Calculated properties

We ran r²SCAN on Ni$_{2}$Pt$_{3}$Pd$_{2}$ in Fmm2 (remark: doubtful) and found that its volume is 13.9 Å³/atom. When Au$_{6}$Cu$_{2}$TiZr$_{3}$ in I4mm is calculated with PBEsol, the volume is 17.1 Å³/atom. When CuCN$_{2}$ (copper(II) cyanamide) in Cmcm is calculated with r²SCAN, the volume is 10.9 Å³/atom. Experimentally, it has a volume of 10.86 Å³/atom (diffraction). When Cu$_{2}$AgI$_{4}$ in C2 is calculated with PBEsol, the volume is 30.3 Å³/atom. When YLuZn2P2O2 in P2/m is calculated with PBEsol, the volume is 15.7 Å³/atom. When Ba2N2F in C2/c is calculated with PET-MAD-S 1.6 (machine-learned potential), the volume is 21.4 Å³/atom. When AgPt$_{2}$S$_{3}$ in P$\bar{3}$m1 is calculated with r²SCAN, the volume is 18.7 Å³/atom. We ran AM05 on AgSbS$_{3}$ in C2/m and found that its volume is 24.0 Å³/atom. When MoV$_{11}$ in Immm is calculated with SevenNet-l3i5 (machine-learned potential), the volume is 13.6 Å³/atom. We ran PBEsol+D3(BJ) on SnCaS$_{2}$ in P4/mmm and found that its volume is 22.6 Å³/atom. When Rh5Pd in P4/mmm is calculated with PBEsol, the volume is 13.7 Å³/atom. When Fe2Co4InGa in P4/mmm is calculated with r²SCAN, the volume is 12.3 Å³/atom. When wurtsalt ZrZnN$_{2}$ in P3m1 is calculated with r²SCAN, the volume is 12.3 Å³/atom. We ran r2SCAN+rVV10 on MgInAl in P4/nmm and found that its volume is 20.7 Å³/atom. When Tl2HfCl4IBr in Cm is calculated with PET-OMat-S (machine-learned potential) (remark: doubtful: it relaxed to a cell whose proportions differ from the given one's by over 8%), the volume is 35.2 Å³/atom. We ran r²SCAN on Si$_{2}$CGe in Fmm2 and found that its volume is 16.4 Å³/atom. When HfPtS4 in C2/m is calculated with LDA, the volume is 19.6 Å³/atom. We ran r²SCAN on NbYSi in I4/mmm and found that its volume is 20.7 Å³/atom. We ran SevenNet-l3i5 (machine-learned potential) on PbPdF$_{6}$ in R$\bar{3}$m and found that its volume is 14.0 Å³/atom. When Mo$_{5}$Nb$_{2}$Ti in I4/mmm is calculated with r²SCAN, the volume is 16.2 Å³/atom. When Mn$_{2}$BaGe$_{2}$ in I4/mmm is calculated with PET-OMat-S (machine-learned potential), the volume is 21.7 Å³/atom. We ran MACE-MPA-0 (machine-learned potential) on Mg4YPt5 in P4/mmm and found that its volume is 17.0 Å³/atom. When MnRaSbF in P4/nmm is calculated with PBEsol (remark: not the ground state), the volume is 24.5 Å³/atom. When 1T-cobalt diselenide is calculated with r2SCAN+rVV10, the volume is 17.8 Å³/atom. Experimentally, CoSe2 (Pa-3) has a volume of 16.76 Å³/atom (diffraction). When Ag$_{3}$SeF$_{2}$ in Immm is calculated with r2SCAN+SOC, the volume is 16.8 Å³/atom. We ran PBEsol on rock-salt MgSe in Fm-3m and found that its volume is 20.2 Å³/atom. When LiCdInSe3 in Cm is calculated with MACE-MPA-0 (machine-learned potential), the volume is 27.9 Å³/atom. We ran r²SCAN on AgAuIn$_{3}$Ni in I4/mmm and found that its volume is 19.0 Å³/atom. When KGaPo2 in I4/mcm is calculated with PBEsol, the volume is 33.2 Å³/atom. When InGa2As2Sb in P1 is calculated with PBEsol (remark: doubtful: it relaxed to a cell whose proportions differ from the given one's by over 8%), the volume is 26.3 Å³/atom. We ran r²SCAN on Pb$_{2}$Mg$_{2}$Se$_{3}$Te in P1 and found that its volume is 27.0 Å³/atom. When In$_{2}$Rh$_{4}$V$_{3}$Nb in Amm2 is calculated with PBEsol, the volume is 15.1 Å³/atom.